Calculated properties

BaPbFeBiO6 (F-43m), ferromagnetically ordered / DFT (PBEsol) / maximum atom-resolved spin moment: 2.462 Bohr magnetons
Sn2GeSi3N8 (Pm), uniaxially strained by -3.6% along [001], zero transverse strain / PBE+D3 / effective mass of electrons: 0.34 m_e
cubic sodium metatantalate (Pm-3m), at p = 4 GPa / r²SCAN+D3(BJ)-ATM+SOC / atomic volume: 12.0 Å^3/atom; vs experimental value: NaTaO3 (Pm-3m) at ambient pressure: volume 12.15 Å³/atom (diffraction)
IrAgCu (Imm2), at p = 3 GPa / DFT (PBEsol) / unit-cell edge length a: 2.598 Å / lattice constant b: 3.822 Å / unit-cell parameter c: 8.435 Å / density: 14.42 g/cm³ / nearest-neighbor distance averaged over all atoms: 2.598 Å / mean bond length between the Ir site and its 12 nearest neighbours: 2.703 Å